Simulation summary

## tetragonal MgH2, uniaxially strained by -1% along [110]
PBEsol on HSE06 bands with spin–orbit coupling results
directionally averaged electron mobility at 300 K: 296.8 cm²/(V s)
electron mobility parallel to the applied stress at 300 K: 213.6 cm²/(V s)
mean electron mobility transverse to the applied stress at 300 K: 338.4 cm²/(V s)

## NaNCO (R3m), -1.5% biaxial strain in the (0001) plane
DFT-r2SCAN results
strain component in the direction normal to (0001): 0.695 %

## RuZrSi (F-43m)
DFT-r2SCAN results
electronic DOS in a window of about ±0.2 eV centered on the Fermi energy: 1.382 states/eV per atom
⟨v_F⟩: 2.960 10⁵ m/s
direction-averaged Drude plasma frequency: 4.700 eV
ρ_0λ averaged over transport directions: 7.922 10⁻¹⁶ Ω m²

## B2 GaRu (Pm-3m), biaxially strained by -1% in the (110) plane
PET-MAD-S 1.6 (machine-learned potential) results
lowest zone-center optical phonon frequency (negative if imaginary): 205.6 cm-1

## NbAs (P6_3/mmc)
DFT-PBE results
electronic DOS in a window of about ±0.2 eV centered on the Fermi energy: 0.578 states/eV per atom
⟨v_F⟩: 2.526 10⁵ m/s

## Pt, at a pressure of 5 GPa
PET-OMAD-S (machine-learned potential) results
polycrystalline longitudinal sound velocity: 4.012 km/s
transverse wave speed c_T in a polycrystalline solid: 1.453 km/s
θ_D^el: 200.5 K
experiment: Pt (Fm-3m) at ambient pressure: longitudinal speed of sound 3.96 km/s (298 K), transverse speed of sound 1.72 km/s, Debye temperature 240 K (calorimetric, low-temperature limit)

## TiSiC2 (P-4m2), biaxially strained by +1% in the (110) plane
DFT-PBEsol results
hole effective mass (harmonic mean over directions): 1.157 m_0
Voigt–Reuss–Hill shear modulus: 55.12 GPa
E_VRH: 150.4 GPa
elastic strain energy: 1.157 meV per atom
average in-plane stress (σ_xx + σ_yy)/2 (tensile > 0): 1.651 GPa

## Zn2SSe (P-4m2), biaxially strained by -3% in the (001) plane
DFT (LDA) results
elastic strain energy: 11.56 meV per atom
average in-plane stress (σ_xx + σ_yy)/2 (tensile > 0): -3.071 GPa

## alpha-GeTe, biaxially strained by -1% in the (0001) plane
revPBE results
computed smallest direct gap: 0.781 eV

## HfTaC2 (P4/mmm)
DFT-r2SCAN results
remark: without LO-TO splitting
highest optical phonon frequency at Γ: 637 cm-1

## LiMg2P2 (I4/mmm)
MACE-MPA-0 (machine-learned potential) results
volume per atom: 19.0 Å³ per atom

## D022 Al3Ta
RPBE results
volume per atom: 16.0 Å³ per atom
experiment: volume 15.75 Å³/atom (293 K, diffraction)

## BN (F-43m), +3% uniaxial strain along [110], other dimensions held
GFN1-xTB (tight binding) results
computed bandgap: 9.02 eV
experiment: unstrained BN (zinc blende, F-43m): band gap 6.1 eV (indirect)

## PtS (P4_2/mmc)
GW (G₀W₀@PBE) results
computed bandgap: 1.11 eV
experiment: optical gap 0.8 eV (300 K, direct)

## rock-salt CaSe (Fm-3m)
DFT-HSE06 results
computed bandgap: 2.95 eV
experiment: band gap 3.85 eV

## MgLa (Pm-3m), cell parameters taken from LaZn
DFT-r2SCAN results
computed bandgap: 0.00 eV